When Sc1 W2 (Fd-3m) is calculated with DFT (r2SCAN), the K0 is 190 GPa.
When C1 Nb4 Zn2 (Fd-3m) is calculated with DFT (r2SCAN), the K0 is 198 GPa.
When BaWO4 (scheelite, I41/a) is measured, the bulk modulus is 52 GPa (300 K, powder x-ray diffraction under pressure). When BaWO4 (P21/c) is calculated with r2SCAN+rVV10, the K0 is 80 GPa.
We ran r2SCAN+U on F6 Fe1 Pd1 (R-3) and found that its K0 is 35 GPa.